First-principles data

When Y6NbSe12 (space group R-3) (-3% biaxial strain in the (0001) plane) is calculated with PBEsol, the density of states within about 0.4 eV of the Fermi level is 0.380 states/eV per atom, the energy relative to the unstrained cell is 14.80 meV/atom and the mean in-plane stress, positive in tension is -3.124 GPa. When Ga4Mn (space group Im-3m, cubic) (+2% (110) biaxial strain) is calculated with SevenNet-0 (machine-learned potential) (remark: not the ground state), the volume is 18 Å³ per atom. When Hg3Mg4Se3Te4 (space group R3m, rhombohedral) is calculated with PET-OMAD-S (machine-learned potential), the shear modulus (Hill average) is 10.78 GPa, the Young's modulus (Hill average) is 29.70 GPa, the elastic constant C11 is 60.09 GPa, the elastic constant C12 is 34.36 GPa, the elastic constant C13 is 28.30 GPa and the elastic constant C33 is 60.31 GPa. We ran r²SCAN+rVV10 on CrSe4Te2W2 (space group P3m1, trigonal) (+1.5% (0001) biaxial strain) and found that its energy relative to the unstrained cell is 6.115 meV/atom and its mean in-plane stress, positive in tension is 2.892 GPa. When cubic double perovskite AlNbO6Sr2 (-3% (001) biaxial strain) is calculated with HSE06, the volume is 11 Å³ per atom. We ran EAM (force field) on Co4Ni (space group Immm, orthorhombic) and found that its shear modulus (Hill average) is 91.18 GPa, its Young's modulus (Hill average) is 240.3 GPa, its Poisson's ratio (Hill average) is 0.318, its longitudinal speed of sound in a polycrystal is 6.379 km/s, its transverse speed of sound in a polycrystal is 3.296 km/s and its elastic Debye temperature is 484.6 K. We ran vdW-DF on ordered GaTe0.5Se0.5 (space group P3m1, trigonal) and found that its theoretical band gap is 0.3 eV. Measurements on GaTe0.5Se0.5 (alloy, monoclinic, C2/m) find a band gap of 1.8 eV (nanostructure, photoluminescence). We ran PBEsol on Bi-IV (space group Cmce, orthorhombic) (-1.5% (010) biaxial strain) and found that its volume is 30 Å³ per atom. Measurements on unstrained Bi (R-3m) find a volume of 34.99 Å³/atom (4 K, diffraction).